Computed values

Q: What does PBEsol give for LaGe2 (space group P6/mmm)?
A: The heat of formation is -0.70 eV per atom.

Task: estimate the PBEsol result for a sheet of ScGe2SbS5 (two layers, parallel, S over S) (remark: doubtful).
Answer: workfunction 6.42 eV

Task: estimate the LDA result for a two-dimensional structure of TiSeTe (parallel bilayer, Se-on-Ti stacking).
Answer: density of states within about 0.2 eV of the Fermi energy 0.444 states/eV per atom and bilayer binding energy 0.209 J m⁻²

Q: What does PBE give for yttrium orthoniobate (YNbO₄) (space group #119)?
A: The theoretical band-gap energy is 1.86 eV.
In experiments on YNbO4 (monoclinic fergusonite, C2/c), the band gap is 4.56 eV (powder, 300 K, diffuse reflectance).

Q: What does PBEsol give for Cd3SSe2 (space group Imm2)?
A: The heat of formation is -0.58 eV per atom.

Task: estimate the PBE result for fcc nickel.
Answer: unit-cell edge length a 3.519 angstrom, calculated density 8.947 g/cm³, mean nearest-neighbour distance 2.488 angstrom and mean bond length at the Ni site for 12-fold coordination 2.488 angstrom
Experiment gives Ni (Fm-3m) a = 3.524 Å (cubic) and a density of 8.91 g/cm³ (fc cubic, 293 K).

Q: What does PBE+D3(BJ) give for a two-dimensional structure of MoSSe?
A: The heat of formation is -0.74 eV per atom.

Task: estimate the r2SCAN result for AgAl (space group #51) (m/n superlattice, m = 1, n = 1).
Answer: V/N 16.4 Å^3/atom
Experimentally, AgAl (R-3m) has a volume of 17.18 Å³/atom (diffraction).